Simulation summary

At the r²SCAN level, tetragonal Y₂VO₄(PO₄) (I4̄m2, #119) shows a theoretical direct gap Eg^dir of 3.43 eV.
At the r²SCAN level, tetragonal KReF₈ (P4/nmm, #129) shows a theoretical direct gap Eg^dir of 2.25 eV and a bandgap calculated with spin–orbit coupling (SOC) of 2.20 eV.
At the r²SCAN level, triclinic NaAgZr₂F₁₁ (P1̄, #2) shows a theoretical direct gap Eg^dir of 1.23 eV.
According to r2SCAN+U, monoclinic CeNbO₄ (C2/c, #15) has a theoretical direct gap Eg^dir of 1.40 eV. Experiment gives CeNbO4 (C2/c) an optical gap of 3.25 eV (from a fit with excitons, not a Tauc plot, at room temperature, by diffuse reflectance, on a powder).
According to r²SCAN, tetragonal AgZn₂BO₄ (I4̄2m, #121) has a theoretical direct gap Eg^dir of 1.84 eV.
According to r2SCAN+rVV10, monoclinic Sr₂Bi₂O₂Te₃ (C2/m, #12) has a theoretical direct gap Eg^dir of 1.45 eV and a bandgap calculated with spin–orbit coupling (SOC) of 0.71 eV.
At the r2SCAN+U level, rhombohedral CaNiF₆ (R3̄, #148) shows a theoretical direct gap Eg^dir of 2.75 eV.
According to r²SCAN, rhombohedral NaAsF₆ (R3̄, #148) has a theoretical direct gap Eg^dir of 6.75 eV.
According to r2SCAN+U+rVV10, rhombohedral CrBr₃ (R3̄, #148) has a theoretical direct gap Eg^dir of 2.12 eV. In experiments on CrBr3 (R-3), the optical gap is 1.48 eV (1.6 K, photoluminescence).
At the r²SCAN level, rhombohedral CaBiO₃ (R3, #146) shows a theoretical direct gap Eg^dir of 1.61 eV and a bandgap calculated with spin–orbit coupling (SOC) of 1.12 eV.
According to r²SCAN, monoclinic Cu₂ZnSiTe₂Se₂ (C2, #5) has a theoretical direct gap Eg^dir of 0.72 eV and a bandgap calculated with spin–orbit coupling (SOC) of 0.62 eV.
At the r²SCAN level, orthorhombic Li₂C₂ (Immm, #71) shows a theoretical direct gap Eg^dir of 3.98 eV.
According to r2SCAN+rVV10, BaCaMgAsP (Cmc21) has a theoretical direct gap Eg^dir of 1.21 eV.
According to r2SCAN+rVV10, CdZn3Se4 (Amm2) has a theoretical direct gap Eg^dir of 1.46 eV. In the lab, CdZn3Se4 (alloy, F-43m) shows a band gap of 2.46 eV (film, 15 K, photoluminescence).
According to r2SCAN+U, monoclinic BaCo₂(PO₄)₂·H₂O (C2, #5) has a theoretical direct gap Eg^dir of 3.83 eV.
According to r2SCAN+rVV10, monoclinic Sb₂S₃ (P2₁/c, #14) has a theoretical direct gap Eg^dir of 1.83 eV and a bandgap calculated with spin–orbit coupling (SOC) of 1.74 eV. Experimentally, Sb2S3 (Pnma) has a smallest direct gap of 1.72 eV (single crystal, optical absorption). Experimentally, Sb2S3 (orthorhombic) has a band gap of 1.7 eV (0 K, approximate).